Calculated properties

r²SCAN gives CaCe2N3 (P63/mmc) a cell volume per atom of 16.1 Å³ per atom.

r²SCAN gives O₆SnSr₄ (No. 167) a cell volume per atom of 15.5 Å³ per atom.

r²SCAN predicts that FNbO₄Zr (No. 17) has a cell volume per atom of 13.3 Å³ per atom.

r²SCAN predicts that BiIr₂Sm₅ (No. 140) has a cell volume per atom of 27.3 Å³ per atom.

r²SCAN predicts that Ge₂KN₃ (No. 36) has a cell volume per atom of 13.1 Å³ per atom.

HSEsol predicts that perovskite lanthanum lutetium oxide has a cell volume per atom of 14.3 Å³ per atom.

r²SCAN gives LiCaAs (Pnma) a cell volume per atom of 20.5 Å³ per atom.

r²SCAN predicts that Bi₇O₁₈Ta₃ (No. 12) has a cell volume per atom of 14.6 Å³ per atom. Measurements on Bi7O18Ta3 (C2/m) find a volume of 14.47 Å³/atom (293 K, diffraction).

r²SCAN gives PdAu2 (C2/m) a cell volume per atom of 16.7 Å³ per atom.

r²SCAN predicts that Sc2AlTi2N3 (P63/mmc) has a cell volume per atom of 12.3 Å³ per atom.

HSE gives TaBO4 (I41/amd) a cell volume per atom of 8.8 Å³ per atom. In experiments on it, the volume is 8.82 Å³/atom (diffraction).

PBE0 predicts that SrLu2O4 (Cmcm) has a cell volume per atom of 14.2 Å³ per atom.

r²SCAN gives Mn₃Ru (No. 63) a cell volume per atom of 13.9 Å³ per atom.

r²SCAN gives BiCSc₂ (No. 194) a cell volume per atom of 18.8 Å³ per atom.

HSE predicts that hexagonal barium metatitanate has a cell volume per atom of 13.1 Å³ per atom. As measured, it has a volume of 13.21 Å³/atom (296 K, diffraction).

r²SCAN predicts that C₃Ta₂V (No. 12) has a cell volume per atom of 10.5 Å³ per atom.